Simulation summary

rhombohedral LiLaSe2 in R-3m was studied in HSE06, where its calculated minimum direct energy gap equals 3.26 eV and its calculated band gap with SOC equals 2.40 eV.

monoclinic Cs3(SeH)Se in P21/c was studied in r²SCAN+rVV10, where its incompressibility equals 14 GPa.

rhombohedral ZnSiF6 in R-3 was studied in DD-r²SCANH with spin-orbit coupling, where its calculated electronic band gap equals 12.69 eV.

Within r2SCAN, tetragonal Hf2Zr2O in P4/mmm is found to have a crystallographic density Dx of 9.99 g/cm³, an energy above the convex hull of competing phases of 55 meV atom⁻¹, a cohesive energy (E_coh) of 6.57 eV atom⁻¹ and a D(EF) of 0.67 per eV per atom.

A-type Nd2O3 was studied in HSE06 (remark: 4f levels left out), where its calculated minimum direct energy gap equals 5.66 eV and its calculated band gap with SOC equals 5.25 eV. As measured, Nd2O3 (P-3m1) has a band gap of 4.6 eV. As measured, Nd2O3 (Ia-3) has an optical gap of 4.8 eV (give or take 0.1, at an unstated temperature, by spectroscopic ellipsometry, on an epitaxial film).

Within r2SCAN, orthorhombic IrPTe in Pbca is found to have a r2SCAN electronic dielectric constant of 17.37.

a triclinic NiV2O6(010) slab was studied in r²SCAN+U+rVV10, where its surface energy σ equals 0.77 J/m^2.

hexagonal Mg8ZnN6 in P63/mcm was studied in r2SCAN, where its modulus of elasticity in shear equals 79 GPa and its Young modulus equals 194 GPa.

Within PBEsol, a rhombohedral PtB(10-17) slab in R-3m is found to have a surface energy σ of 2.07 J/m^2.

tetragonal Mg3TiIn8Sn4As16 in I-4m2 was studied in r²SCAN+rVV10, where its calculated electronic band gap equals 0.00 eV.

tetragonal KTbSe4 in P4/nbm was studied in HSE06 (remark: 4f levels left out), where its calculated electronic band gap equals 1.23 eV. Experiment gives it a band gap of 1.65 eV (UV-vis reflectance).

Within PET-MAD, on structures that it relaxed and DFT didn't, the (111) surface of BaPdGe in P213 (remark: on the first side of (111), next to Ba and Pd) is found to have an E_ads(dissociated H2, adjacent fragments, MLIP//MLIP) of -1.20 eV.

orthorhombic Rh3Sn4 in Pnma was studied in r2SCAN, where its atomic volume equals 19.4 Å^3/atom.

Within PBEsol, AlB2-type USi2 is found to have an atomic volume of 17.4 Å^3/atom. Measurements on USi2 (P6/mmm) find a volume of 20.08 Å³/atom (diffraction).

Within HSE06, orthorhombic Ca7CdSn16O40 in Fmm2 is found to have a calculated electronic band gap of 2.99 eV.

Within the study of doping limits (r²SCAN, against HSE06's band edges), orthorhombic CaPt3O6 in Cmmm is found to have an n-type doping limit below the CBM of -0.11 eV, an EF − EV at the p-type doping limit of -1.14 eV and a doping limit (lesser of n-type and p-type) of -1.14 eV.

a tetragonal RaAg2BiSb(112) slab in P4/nmm was studied in RPBE (remark: relaxed again to a volume 8% larger than its try's), where its E_ads(H) from RPBE equals 0.22 eV, its E_ads(S) from RPBE equals -0.24 eV and its RPBE adsorption energy of H relative to that of S equals 0.45 eV.

Within r2SCAN, the (312) surface of Th2Al in I4/mcm is found to have a surface energy σ of 1.28 J/m^2.

Within the study of doping limits (r²SCAN, against HSE06's band edges), orthorhombic Cu2ZnIn2S5 in C2221 is found to have an EF − EV at the p-type doping limit of 0.22 eV, an n-type doping limit below the CBM of 0.12 eV and a larger of the doping-limit offsets EC − E_lim(n) and E_lim(p) − EV of 0.22 eV.

Within r2SCAN, kotulskite (PdTe) is found to have a net magnetization of 0.00 μ_B/atom.

Within HSE06, orthorhombic La3AlS6 in Cmc21 is found to have an atomic volume of 26.1 Å^3/atom.

tetragonal ordered Cd0.75Zn0.25Se in I-42m was studied in r²SCAN+rVV10, where its formation energy from the elements equals -0.75 eV atom⁻¹.

Within r2SCAN, tetragonal CaNi4Ga8 in I4/mmm is found to have a net magnetization of 0.00 μ_B/atom.

Within r²SCAN+rVV10, orthorhombic SbAsSe3 in Pnma is found to have a crystallographic density Dx of 5.58 g/cm³, an energy above the convex hull of competing phases of 14 meV atom⁻¹ and a cohesive energy (E_coh) of 2.99 eV atom⁻¹.

stannite CuZn2InS4 in I-42m was studied in HSE06, where its calculated minimum direct energy gap equals 2.05 eV and its calculated band gap with SOC equals 2.04 eV.

triclinic SrPdZr7O16 in P1 was studied in r²SCAN0, where its calculated minimum direct energy gap equals 4.42 eV, its crystallographic density Dx equals 5.82 g/cm³ and its energy above the convex hull of competing phases equals 90 meV atom⁻¹.

Mg4In2N in I41/amd was studied in r2SCAN, where its net magnetization equals 0.00 μ_B/atom.

hexagonal Rb2SnSi3O9 in P63/m was studied in r²SCAN+rVV10, where its modulus of elasticity in shear equals 50 GPa and its Young modulus equals 125 GPa.

Within r²SCAN+U, LiNbO3-type MgTiO3 is found to have a calculated minimum direct energy gap of 4.14 eV. In the lab, MgTiO3 (geikielite, R-3) shows a band gap of 3.7 eV.

Within RPBE, monoclinic Hf4CuSi4 in C2/m is found to have an E_ads(N) from RPBE of -1.20 eV.

a monoclinic Cs2BaP2O7(100) slab in P21/c was studied in band alignment in G0W0 (on r²SCAN's bands), where its G₀W₀ ionization energy (IE) of the lowest-energy facet equals 7.44 eV and its depth of the G0W0 conduction band minimum below the vacuum level at the most stable surface equals -0.55 eV.

Within HSE06, trigonal Ti2SnO6 in P-31m is found to have a formation energy from the elements of -2.64 eV atom⁻¹.